Task: estimate the r2SCAN meta-GGA result for Co4Al3Ge (cobalt aluminum germanide) in R-3m, No. 166.
Answer: incompressibility 188 GPa

Task: estimate the r2SCAN meta-GGA result for intermetallic La2PtCu in Pmc21, No. 26.
Answer: mean atomic volume 25 Å^3/atom

Q: What does DFT (PBEsol) give for Ca3EuO4 (calcium europium oxide) in P4/mmm, No. 123?
A: The PBEsol band gap excluding f states (at the Hubbard-I valence) is 2.9 eV.

Task: estimate the a fit to the RPA's screening (on r²SCAN's bands) result for PbGe2I6 in R-3m, No. 166.
Answer: inverse screening radius 1.13 Å⁻¹

Task: estimate the r²SCANh result for NiMo17N36 in R3m.
Answer: volumetric mass density 7.23 g/cc and ΔE vs. competing phases 119 meV/atom

Task: estimate the r2SCAN meta-GGA result for ZnCN2 in I-42d.
Answer: mean atomic volume 13 Å^3/atom
Measurements on it find a volume of 13.16 Å³/atom (293 K, diffraction).

Task: estimate the r2SCAN meta-GGA result for intermetallic Fe4Co5 in I4/mmm, No. 139.
Answer: volumetric mass density 8.41 g/cc, ΔE vs. competing phases 51 meV/atom, atomisation energy per atom 4.84 eV/atom and total DOS at the Fermi energy 0.60 per eV per atom

Task: estimate the HSE06 hybrid DFT result for orpiment (As2S3) in P21/c.
Answer: calculated minimum direct energy gap 2.94 eV
Experimentally, As2S3 (phase not stated) has a smallest direct gap of 2.9 eV (single crystal, 10 K, strong direct-transition edge, optical absorption).

Task: estimate the RPBE result for the (112) surface plane of intermetallic Sm2Cd3Sn3 in Pmmm, No. 47.
Answer: RPBE molecular adsorption energy of H2O -0.55 eV

Q: What does r2SCAN meta-GGA give for the (011) surface plane of Ba2CdAs2 (barium cadmium arsenide) in Cmc21, No. 36?
A: The specific surface energy is 0.6 J m⁻².

Task: estimate the r2SCAN meta-GGA result for the (101) surface of MnSiB in P21/m.
Answer: vacuum work function 4.8 eV

Q: What does r²SCAN+rVV10 give for the (102) surface plane of Ag2CuSbS4 in I-42m, No. 121?
A: The vacuum work function is 5.7 eV.

Q: What does the study of a defect in DD-RSH-CAM (with r²SCAN's lattice and size correction) give for interstitial H in ZnInGaO4 in R3m?
A: The E_f(H_i⁺) at the VBM (DD-RSH-CAM, relative to H2 gas) is -2.87 eV.

Q: What does r2SCAN meta-GGA give for Sr2FeAlO6 in Fm-3m?
A: The mean atomic volume is 11 Å^3/atom.

Q: What does r²SCAN+rVV10, averaged at 300 K give for γ-In2Se3 in P61?
A: The average effective mass of holes is 2.20 m₀.

Q: What does r²SCANh give for HfGe7Si16S48 in C2, No. 5?
A: The calculated Eg is 2.7 eV.

Task: estimate the r²SCAN+rVV10 result for K2Ca(SeO3)2 in R-3m, No. 166.
Answer: shear modulus G 23 GPa and Young modulus 59 GPa

Task: estimate the r2SCAN meta-GGA result for intermetallic ScIr7 in Fm-3m, No. 225.
Answer: mean atomic volume 15 Å^3/atom

Q: What does HSE06 hybrid DFT give for a neutral O vacancy defect in ErCuW2O8 (erbium copper tungsten oxide) in P-1, No. 2 (oxygen-rich environment)?
A: The energy of formation is 4.5 eV.

Q: What does r²SCAN+rVV10 give for Ag2Pt3IrSe8 in R-3m?
A: The incompressibility is 94 GPa.

Q: What does r2SCAN meta-GGA give for N at an interstitial site in Sm2TmSi2 (samarium thulium silicide) in P4/mbm, No. 127 (remark: 4f moments left out)?
A: The change in the cell's net magnetic moment due to a single nitrogen interstitial is -1.92 μB.

Task: estimate the r²SCAN+rVV10 result for Zn2SiTe4 in I-4.
Answer: mean atomic volume 29 Å^3/atom

Q: What does r²SCAN+U give for Zn3Mn9O16 (zinc manganese oxide) in P-4m2, No. 115?
A: The volumetric mass density is 5.13 g/cc and the ΔE vs. competing phases is 0 meV/atom.

Q: What does r2SCAN meta-GGA give for intermetallic TiPt12In3 in Im-3m, No. 229?
A: The calculated Eg is 0.0 eV.